First-principles data

Task: estimate the HSEsol result for ordered K0.5Rb0.5Au (space group Fm-3m).
Answer: calculated direct band gap 1.795 eV

Q: What does PBEsol give for ZnGeO3 (space group R32)?
A: The ρ is 6.266 g/cm³, the mean NN distance is 1.929 Å, the lattice parameter a is 5.061 Å, the lattice constant c is 13.33 Å and the ⟨d⟩ from the Ge site to its 6 NNs is 1.927 Å.

Task: estimate the PBE result for LaVCuGe (space group Pnma).
Answer: average volume per atom 20.5 Å³ per atom

Q: What does PBE give for fcc Ta?
A: The DOS within ~0.2 eV of EF is 1.228 states/eV per atom, the mean carrier speed at the Fermi energy is 5.523 10⁵ m/s and the E − E_bcc is 235.0 meV per atom.

Task: estimate the PBE+D3(BJ) result for KH2N (space group P4_2/ncm) (remark: without LO-TO splitting).
Answer: highest optical phonon frequency at Γ 3347 cm-1
In the lab, KH2N (P21/m) shows a highest zone-centre phonon of 3253 cm⁻¹ (powder, 295 K, ATR FT-IR).

Task: estimate the PBEsol result for ordered PtGe0.125Si0.875 (space group Pm).
Answer: DOS within ~0.4 eV of EF 0.249 states/eV per atom

Task: estimate the r²SCAN result for Nb3MoO6 (space group R3) (-0.5% biaxial strain parallel to (0001)).
Answer: lattice strain Δd/d0 of the (0001) planes 0.435 %

Task: estimate the PET-OMAD-S (machine-learned potential) result for WSn3O8 (space group Pmmm) (+0.5% biaxial strain parallel to (100)).
Answer: strain-induced change in total energy 0.521 meV per atom and mean in-plane stress (negative in compression) 1.378 GPa

Q: What does PBEsol give for CaBrCl (space group P2/m)?
A: The average volume per atom is 30.1 Å³ per atom.

Task: estimate the CHGNet 0.3.0 (machine-learned potential) result for antifluorite Li2Te (space group Fm-3m) (at 4 GPa).
Answer: average volume per atom 20.5 Å³ per atom
Experimentally, Li2Te (Fm-3m) at ambient pressure has a volume of 22.93 Å³/atom (diffraction).

Q: What does WC give for rutile NbO2 (space group P4_2/mnm)?
A: The DOS within ~0.2 eV of EF is 0.518 states/eV per atom.

Task: estimate the PBE result for AlAs.
Answer: average volume per atom 23.5 Å³ per atom
In the lab, it shows a volume of 22.67 Å³/atom (diffraction).

Q: What does r²SCAN+D3(BJ) give for an atomically thin sheet of Bi2Te2Se (in-plane strain: +0.8%, biaxial)?
A: The electron band mass is 0.11 m_e.

Task: estimate the PBE+D3(BJ) result for AlOCl (space group Pmmn) (uniaxial strain ε = -1% along [100]).
Answer: average volume per atom 14.9 Å³ per atom
Experiment gives unstrained AlOCl (Pmmn) a volume of 16.71 Å³/atom (diffraction).

Q: What does PBEsol give for Be3Ga (space group P-6m2)?
A: The lowest zone-center optical phonon frequency (negative if imaginary) is 69.80 cm-1.

Q: What does PBEsol give for Co4HfZrSi4 (space group C2/m) (+1% uniaxial strain along [100])?
A: The longest Co bond length in the first coordination shell is 2.227 Å and the mean strain normal to the load axis is -0.268 %.

Q: What does PBEsol give for MgLaYO4 (space group I4mm) (at 2 GPa) (remark: doubtful)?
A: The harmonic average of the effective mass of holes over crystal directions is 1.655 m_e.

Task: estimate the PET-OMat-S (machine-learned potential) result for Tl2MoO6 (space group P-31m).
Answer: Hill-averaged shear modulus GH 54.37 GPa, E_Hill 145.0 GPa, second-order elastic constant C11 236.1 GPa, second-order elastic constant C12 119.9 GPa, second-order elastic constant C13 101.9 GPa and second-order elastic constant C33 196.0 GPa

Task: estimate the PBE result for TbIrSi2 (space group Immm) (uniaxial strain ε = -1% along [100]) (remark: doubtful).
Answer: DOS within ~0.4 eV of EF 1.352 states/eV per atom and spin polarization P close to the Fermi level -72.44 %

Q: What does LDA give for TiW (space group Cmmm) (-3% biaxial strain parallel to (001))?
A: The DOS within ~0.2 eV of EF is 1.424 states/eV per atom and the mean carrier speed at the Fermi energy is 4.041 10⁵ m/s.

Task: estimate the HSE06 result for ordered Ga0.5Al0.5N (space group P3m1) (remark: doubtful: the result may owe much to the strain of another method's geometry).
Answer: calculated direct band gap 4.467 eV

Q: What does r²SCAN+rVV10 give for SbBP2 (space group P-3m1)?
A: The DOS within ~0.2 eV of EF is 0.195 states/eV per atom.

Q: What does PBEsol give for CuZnO2 (space group P-4m2)?
A: The average volume per atom is 11.5 Å³ per atom.

Task: estimate the PBE result for PdSi (space group Pmmn) (at 1.5 GPa).
Answer: DOS within ~0.2 eV of EF 0.244 states/eV per atom and mean carrier speed at the Fermi energy 7.341 10⁵ m/s

Task: estimate the PBEsol+D3(BJ) result for ordered Sn0.5Si0.5O2 (space group Cmmm) (-2% biaxial strain parallel to (001)).
Answer: calculated direct band gap 2.439 eV

Q: What does PBEsol give for VNbAs2Cl2 (space group P2/m) (+1% biaxial strain parallel to (010))?
A: The net magnetization is 0.00 μB/atom.

Task: estimate the PBE result for ordered CdS0.2Se0.8 (space group R3m) (+1% biaxial strain parallel to (001)).
Answer: electron band mass 0.07 m_e

Q: What does r²SCAN give for PbHgSe2 (space group P3m1)?
A: The harmonic average of the effective mass of holes over crystal directions is 0.580 m_e.

Task: estimate the HSEsol result for Mg2InVO6 (space group Cc).
Answer: calculated direct band gap 3.574 eV

Q: What does SevenNet-l3i5 (machine-learned potential) give for V2TaMoO8 (space group Cmmm)?
A: The average volume per atom is 11.4 Å³ per atom.

Task: estimate the PBE result for BaSrHf2O6 (space group P4/mmm) (ordering with P4/mmm symmetry, 67% of pairs unlike).
Answer: calculated E_gap 3.74 eV

Q: What does PBEsol give for Fe3Co10Pd (space group P3m1)?
A: The E_form is 0.08 eV per atom.